Y3Si5ON9 (Pbcm): theory against experiment

### Volume
| source | value | notes |
|---|---|---|
| DFT (r2SCAN) | 11.9 Å³/atom | calculated |
| hybrid DFT (HSE06) | 11.84 Å³/atom | calculated |
| r²SCANh | 11.83 Å³/atom | calculated |
| SevenNet-0 (machine-learned potential) | 12.15 Å³/atom | calculated |
| DFT (PBEsol) | 11.83 Å³/atom | calculated |
| measured | 11.82 Å³/atom | 150 K, diffraction |

### Band gap
| source | value | notes |
|---|---|---|
| DFT (PBEsol) | 2.53 eV | calculated |
| optB88-vdW | 2.58 eV | calculated |
| DFT (r2SCAN) | 2.98 eV | calculated |
| DFT-LDA | 2.37 eV | calculated |
| hybrid DFT (HSE06) | 3.82 eV | calculated |
| B3PW91 | 4.20 eV | calculated |
| r²SCANh | 3.70 eV | calculated |
| measured | 4.0 eV | powder |